Simulation summary

Calculations on InSc$_8$S$_4$ (I4/m) with r2SCAN yield an electron–phonon coupling constant times mean square phonon energy (r2SCAN, including any spin–orbit correction) of 81 meV² and an Allen-Dynes logarithmic average frequency ω$_{ln}$ (r2SCAN, any SOC correction included) of 17.5 meV. Calculations on MnSrSeO$_6$ (P312) with HSE06, on the structure from r2SCAN+U, of the electrons alone, at long wavelengths yield a Δn of 0.368 and an index of refraction of 1.986. Calculations on SnTe$_2$ (P-3m1) with vdW-DF3-opt2 yield a ρ$_{calc}$ of 6.65 g cm⁻³, an energy relative to competing phases of 68 meV/atom and a DOS at the Fermi level of 0.55 per eV per atom. With Boltzmann equation in PET-MAD, on a structure that the potential relaxed and DFT didn't, we obtain for SnCdAsP (I2$_1$2$_1$2$_1$) (temperature: 300) a MLIP-BTE ⟨κ$_{lat}$⟩ at 300 K of 11.62 W/(m K), a MLIP-BTE lattice thermal conductivity κ$_L$ in the best-conducting direction at 300 K of 11.95 W/(m K), a lowest directional lattice thermal conductivity at 300 K from the Boltzmann transport equation with a machine-learning interatomic potential of 11.42 W/(m K), a lattice thermal conductivity anisotropy ratio κ$_{max}$/κ$_{min}$ at 300 K (BTE, machine-learned potential) of 1.05, an isotopically pure mean κ$_L$ at 300 K (MLIP, BTE) of 11.85 W/(m K) and a mean frequency-normalised phonon linewidth at 300 K from MLIP-based Boltzmann transport of 1.16 %. With Boltzmann equation in the hybrid HSE06, we obtain for Cu$_2$SiSe$_3$ (Cc) a ratio of coherences' conductivity κ$_C$ to total lattice thermal conductivity at 300 K (Boltzmann equation, HSE06) of 8.59 %, a ratio of maximum to minimum directional lattice thermal conductivity at 300 K from the Boltzmann transport equation with HSE06 of 1.38, a lowest directional lattice thermal conductivity at 300 K from the Boltzmann transport equation with HSE06 of 1.67 W/(m K), an avg. phonon linewidth/frequency (300 K, BTE, HSE06) of 5.43 % and a HSE06 lattice thermal conductivity κ$_{lat}$ at 300 K, averaged over x, y and z of 1.95 W/(m K). Calculations on Ru$_2$MgBa$_3$O$_9$ (P6$_3$/mmc) with r2SCAN yield a mean atomic volume of 13.6 Å³ per atom. With HSE06, we obtain for Bi$_4$AlGa$_3$ (P-43m) a ΔE$_f$ of -0.04 eV per atom. With r2SCAN, we obtain for MnOs (Pm-3m) a compression modulus of 260 GPa. Measurements on SnIn4Se4 (Pa-3) find a band gap of 1.6 eV (powder, diffuse reflectance UV-visible spectroscopy). Calculations on SnIn$_4$Se$_4$ (Pa-3) with HSE06 yield a theoretical smallest valence-to-conduction band separation at the same k-point of 1.62 eV. With Meep, on r2SCAN, we obtain for ScOs3B4 (Cmcm) a wire-grid polarisation extinction ratio for 365 nm light of 61.3 dB and a transmittance of the wire-grid polariser at a wavelength of 365 nm of 58 %. With the bands' velocities (r2SCAN, with PBEsol's spin-orbit correction), we obtain for AuSr$_2$ (Pnnm) a ħω_p (r2SCAN, incl. any SOC correction) of 2.94 eV. Experimentally, GeS (orthorhombic, Pnma) has a formation enthalpy of -69 kJ/mol. With r2SCAN+rVV10, we obtain for GeS (Cmc2$_1$) a ΔE$_f$ of -0.27 eV per atom.